DFT-PBEsol gives Ca3W2N6 (I4/mmm, no. 139) (-1% biaxial strain in the (001) plane) a cell volume per atom of 13 Å³/atom.
hybrid DFT (HSE06) predicts that Y4ScSb5 (I4/m, no. 87) has a calculated bandgap of 0.0 eV.
WC gives YSc2SiC (P4/mmm) (remark: doubtful: it includes the strain energy of another functional's geometry) a formation enthalpy of -0.7 eV/atom.
rev-vdW-DF2 gives Mg4Pt2Ag (R-3m, no. 166) (-2.4% biaxial strain in the (0001) plane) a calculated bandgap of 0.0 eV.
DFT (r2SCAN) predicts that SnC (P-4m2, no. 115) has a D(E) averaged from about 0.2 eV below to about 0.2 eV above E_F of 0.342 states/eV per atom.
PBEsol+DMFT predicts that CrTe5 (Cmmm, no. 65) has a largest paramagnetic-state d-shell local moment at long times of 3.906 μB and a largest equal-time local magnetic moment of any d shell of 4.043 μB.
GW (G₀W₀@HSE06) gives Cs2TaOBr5 (I4mm, no. 107) (on the lattice of Cs2TaOCl5) a calculated minimum direct band gap of 4.512 eV.
hybrid DFT (HSE06) predicts that La2ScInO6 (P2_1/c, no. 14) (at 6 GPa) has a m_e* of 0.57 m_e.
DFT (r2SCAN) gives Pb5SSeTe3 (R3m) a formation enthalpy of -0.4 eV/atom.
DFT (r2SCAN) predicts that NbRu2Zn (Fm-3m) (on the lattice of WRu2Zn) has a D(E) averaged from about 0.2 eV below to about 0.2 eV above E_F of 0.789 states/eV per atom, a Fermi-surface average of v_F of 3.857 10⁵ m/s, a modulus of rigidity (Hill average) of 101.0 GPa, a Young's modulus (Voigt–Reuss–Hill average) of 269.8 GPa, a single-crystal elastic constant C11 of 369.0 GPa and a single-crystal elastic constant C12 of 225.2 GPa.
r2SCAN+D3(BJ) gives TaWMoS6 (Cm, no. 8) (+2% biaxial strain in the (001) plane) a longest Ta bond length in the first coordination shell of 2.454 Å and a strain perpendicular to the (001) plane of -0.612 %.
In the lab, unstrained In2W3O12 (Pbcn) shows a volume of 18.38 Å³/atom (diffraction). DFT-PBEsol predicts that In2W3O12 (Pbcn) (+3% biaxial strain in the (001) plane) has a cell volume per atom of 20 Å³/atom.
DFT-PBEsol gives MgCd2Zn2O5 (P1) (-3% biaxial strain in the (001) plane) (remark: doubtful: it relaxed to a cell whose proportions differ from the given one's by over 8%) a hole conductivity effective mass (directional harmonic mean) of 0.324 m_e, a ΔE vs. the undeformed cell of 6.663 meV/atom and a direction-averaged in-plane stress σ_ip (positive for tension) of -2.690 GPa.
DFT (LDA) gives Sr4Sn3Si (Pmm2, no. 25) (+3% uniaxial strain along [001]) a cell volume per atom of 32 Å³/atom.
DFT (r2SCAN) predicts that RuIr3 (Pm-3m, no. 221) has a cell volume per atom of 14 Å³/atom.
Experiment gives PbO2 (plattnerite, P42/mnm) a formation enthalpy of -277.4 kJ/mol, or -0.9584 eV/atom (298.15 K). RPA@r2SCAN predicts that fluorite-type PbO2 has a formation enthalpy of -0.8 eV/atom.
DFT (LDA) gives Ca2In3MnS8 (R-3m, no. 166) a D(E) averaged from about 0.4 eV below to about 0.4 eV above E_F of 0.288 states/eV per atom, a spin polarization near E_F of -79.51 % and a maximum local spin moment of 1.957 μB.
DFT-PBEsol gives Sr2CN2H2 (P-3m1, no. 164) a hole conductivity effective mass (directional harmonic mean) of 1.318 m_e.
LAK predicts that Sc5AgS8 (F-43m, no. 216) (+0.5% biaxial strain in the (111) plane) has a calculated minimum direct band gap of 1.899 eV.
DFT (r2SCAN) predicts that cubic perovskite TlNiF3 (Pm-3m) (remark: not the ground state) has a formation enthalpy of -2.1 eV/atom.
In experiments on Li (bcc, Im-3m), the band gap is 0 eV (a metal, no gap). PBEsol+SOC predicts that Li (I4/mmm, no. 139) has a calculated bandgap of 0.0 eV.
DFT-PBEsol gives Nb2Ag (Fmmm) a formation enthalpy of 0.1 eV/atom.
HSE06+D3(BJ) gives C2H12Ga2N2 (P2_1/c, no. 14) (at 4 GPa) a calculated minimum direct band gap of 5.801 eV and a hole conductivity effective mass (directional harmonic mean) of 1.563 m_e.
vdW-DF2 predicts that PbSn4S5 (R-3m, no. 166) has a calculated bandgap of 0.0 eV.
DFT-PBEsol predicts that MgCd4Se5 (I-4, no. 82) has a θ_D from the mean sound velocity of 188.8 K.
SCAN+rVV10 predicts that Sc4BSb2 (I4/mmm, no. 139) has a cell volume per atom of 22 Å³/atom.
DFT (LDA) gives rock-salt YN (Fm-3m, no. 225) (remark: without LO-TO splitting) a highest Γ-point phonon frequency of 197 cm⁻¹.
PET-OMAD-S (machine-learned potential) predicts that SrIn (Cmcm, no. 63) has a θ_D from the mean sound velocity of 190.5 K.
MACE-MPA-0 (machine-learned potential) gives In2B3N5 (I-4m2, no. 119) (remark: doubtful: the cell is unstable against strain in DFT) a single-crystal elastic constant C44 of 2.73 GPa and a ν (Hill average) of 0.418.
DFT-PBEsol predicts that MoCoIrGe (F-43m, no. 216) has a cell volume per atom of 13 Å³/atom.
PET-OMat-S (machine-learned potential) predicts that Li2PdIn (F-43m, no. 216) has a modulus of rigidity (Hill average) of 17.07 GPa, a Young's modulus (Voigt–Reuss–Hill average) of 46.55 GPa, a single-crystal elastic constant C11 of 64.42 GPa, a single-crystal elastic constant C12 of 52.88 GPa, a single-crystal elastic constant C44 of 33.90 GPa and a ν (Hill average) of 0.363.
optPBE-vdW gives cubic PdSe2 a D(E) averaged from about 0.4 eV below to about 0.4 eV above E_F of 0.585 states/eV per atom, a modulus of rigidity (Hill average) of 17.22 GPa, a Young's modulus (Voigt–Reuss–Hill average) of 48.23 GPa, a ΔE vs. 1T structure of 25.46 meV/atom, a ν (Hill average) of 0.401 and a longitudinal wave velocity of the polycrystalline aggregate of 3.856 km s⁻¹.